Computed values

Formula; Space group; Case; Method; Result; measured
Cr2 Li3 Ni1 O6; #2; -; r²SCAN+U; "ρ 4.49 g/cc; formation energy ΔEcp relative to the most competing phases 20 meV/atom"; -
potassium tantalate; #221; temperature: 1200; PET-MAD corrected by r²SCAN; "linear thermal expansivity α averaged over 300–1200 K in molecular dynamics with a DFT-corrected ML force field 8.4 ppm/K; max-to-min spread Δα of the lattice-parameter expansion coefficients between 300 and 1200 K in MD simulations using a DFT-corrected interatomic potential 0.0 ppm/K; absolute value of the average linear CTE (300–1200 K) 8.4 ppm/K"; -
Bi1 Li2 Pt1; #216; -; r2SCAN; V/N 17.2 A^3/atom; -
Ge2 Li1 Mn1 O6; #64; -; r²SCAN+U+rVV10; V/N 11.2 A^3/atom; -
rubidium hexafluoroniobate; #80; -; PBE; "ρ 1.70 g/cc; formation energy ΔEcp relative to the most competing phases 52 meV/atom; E_coh 4.98 eV atom⁻¹"; -
Ca2 Fe3 O8; #1; -; r²SCAN+U; "site magnetic moment (max.) 3.85 Bohr magnetons; net magnetization 0.00 T; lowest energy among non-FM spin configurations, referenced to FM -45.4 meV per magnetic atom"; -
Cu2 Ni1 O3; #12; -; r²SCAN+U; V/N 9.7 A^3/atom; -
As3 Au2 Cu1 Sr3; #63; -; r²SCAN+rVV10; magnetization M 0.00 Bohr magnetons per atom; -
Be1 Ni8 Si4 Y1; #140; -; a learned potential, which relaxed it where DFT didn't; "average atomic volume at the MLIP-relaxed geometry 11.79 A^3/atom; formation energy E_f from a purely MLIP-based relaxation -0.617 eV atom⁻¹; energy relative to competing phases after MLIP-only relaxation 31 meV/atom"; -
Cs1 La1 Te2; #194; -; PBE; "ρ 4.97 g/cc; E_coh 3.95 eV atom⁻¹"; -
Br6 Rb3 Y1; #146; -; r²SCAN0; V/N 41.4 A^3/atom; -
C2 Ti1 V1; #194; NM calculation; r2SCAN; "ρ 5.38 g/cc; E_coh 6.85 eV atom⁻¹; Fermi-level density of states 0.67 per eV per atom"; -
Ba1 Ca1 Cd1 P2; #36; -; HSE06; formation enthalpy -1.05 eV atom⁻¹; -
Pt2 Y1; #63; NM calculation; r2SCAN; V/N 19.2 A^3/atom; Pt2 Y1 (Fd-3m): volume = 18.34 Å³/atom (diffraction)
Na2GeTeO6; R-3; -; r2SCAN; magnetization M 0.00 Bohr magnetons per atom; -
Rb2MgMnF6; P4/mmm; -; r²SCAN+U; ρ 4.23 g/cc; -
YPtBr; P4/nmm; -; r²SCAN+rVV10; formation enthalpy -1.49 eV atom⁻¹; -
Hf3 Pt3 Si2; #63; -; PBE; V/N 17.5 A^3/atom; -
Mn3O(CN2)2; R-3m; -; PBEsol, on the structure from r²SCAN, of the electrons alone; "n (PBEsol) 2.845; PBEsol birefringence 0.991"; -
Nb1 O6 V3; #4; -; r²SCAN+U; "ρ 5.26 g/cc; formation energy ΔEcp relative to the most competing phases 34 meV/atom"; -
F6 Pd1 Pt1; #163; -; PBE; "ρ 6.23 g/cc; formation energy ΔEcp relative to the most competing phases -67 meV/atom; E_coh 3.31 eV atom⁻¹"; -
Al1 Re1 Si1; #107; -; r2SCAN; calculated band gap 0.43 eV; -
Ge3 La1 Os1; #107; -; r2SCAN; calculated band gap 0.00 eV; -
Cs2 Sn4 Sr1; #186; -; PBE; formation enthalpy -0.36 eV atom⁻¹; -
Cr1 F6 K1 Ni1; #216; -; r²SCAN+U; "site magnetic moment (max.) 2.44 Bohr magnetons; net magnetization 0.48 T; lowest energy among non-FM spin configurations, referenced to FM 13 meV per magnetic atom"; -
molybdenum trichloride; #189; -; r²SCAN+rVV10; "ρ 3.43 g/cc; formation energy ΔEcp relative to the most competing phases 13 meV/atom; E_coh 3.74 eV atom⁻¹"; MoCl3 (monoclinic): density = 3.74 g/cm³ (298 K)
Mg1 Ni1 O2; #123; -; r²SCAN+U; compression modulus 189 GPa; -
B2 FeCo; #221; -; PBE; "site magnetic moment (max.) 2.81 Bohr magnetons; net magnetization 2.29 T; modulus of the electron spin polarization P(EF) 58 %; lowest energy among non-FM spin configurations, referenced to FM 153 meV per magnetic atom"; ordered moment = 2.9 μB (for Fe), saturation magnetisation = 2.433 T (wairauite)
Ba1 Ga2 Se6 Si1; #1; -; r²SCAN+rVV10; calculated band gap 2.54 eV; Ba1 Ga2 Se6 Si1 (alloy, R3): band gap = 2.88 eV
B2 P1 Re2; #194; -; PBE; "ρ 12.70 g/cc; formation energy ΔEcp relative to the most competing phases 106 meV/atom; E_coh 6.63 eV atom⁻¹; Fermi-level density of states 0.27 per eV per atom"; -
I4 Tl2 Zn1; #4; -; HSE06; calculated band gap 3.55 eV; -
lanthanum(III) telluride; #70; NM calculation; PBE; V/N 42.1 A^3/atom; -